When TiGe [F-43m] (on the lattice of SnGe) is calculated with DFT (r2SCAN), the calculated smallest direct gap is 0.603 eV.

We ran DFT-PBE on FeB-type hafnium monosilicide and found that its density of states within about 0.4 eV of the Fermi level is 0.284 states/eV per atom.

We ran SevenNet-l3i5 (machine-learned potential) on Zr₃N₂ [R-3c] ((10-10) in-plane biaxial strain of -1%) and found that its volume is 14.6 Å³/atom.

When CdTeMoO₆ [P-42₁m] (under biaxial strain of +2.4% in the (001) plane, other dimensions fixed) is calculated with HSE06@PBE, the calculated smallest direct gap is 4.738 eV. As measured, unstrained CdTeMoO6 (tetragonal, P-421m) has a band gap of 3.59 eV.

We ran GFN1-xTB (tight binding) on Al₄P₃As [Amm2] ((001) in-plane biaxial strain of -1%) and found that its energy relative to the unstrained cell is 1.341 meV/atom and its mean in-plane stress, positive in tension is -1.015 GPa.

When Al₂BiLaO₆ [P4₂/mcm] (uniaxially strained by +1% along [100]) is calculated with PET-OMat-S+D3(BJ) (machine-learned potential), the energy relative to the unstrained cell is 0.989 meV/atom and the uniaxial stress, positive in tension is 2.888 GPa.

When PdRb₂C₂ [P-3m1] is calculated with DFT (LDA), the volume is 24.6 Å³/atom. Experiment gives PdRb2C2 (P-3m1) a volume of 26.30 Å³/atom (diffraction).

When Sn₂CuAg₂Ni₃ [Pm] is calculated with DFT-PBEsol, the lattice constant a is 5.328 Å, the lattice constant b is 4.291 Å, the lattice constant c is 5.400 Å, the density is 9.937 g/cm³, the mean distance to the nearest neighbour is 2.573 Å and the β of the conventional cell is 110.3 °.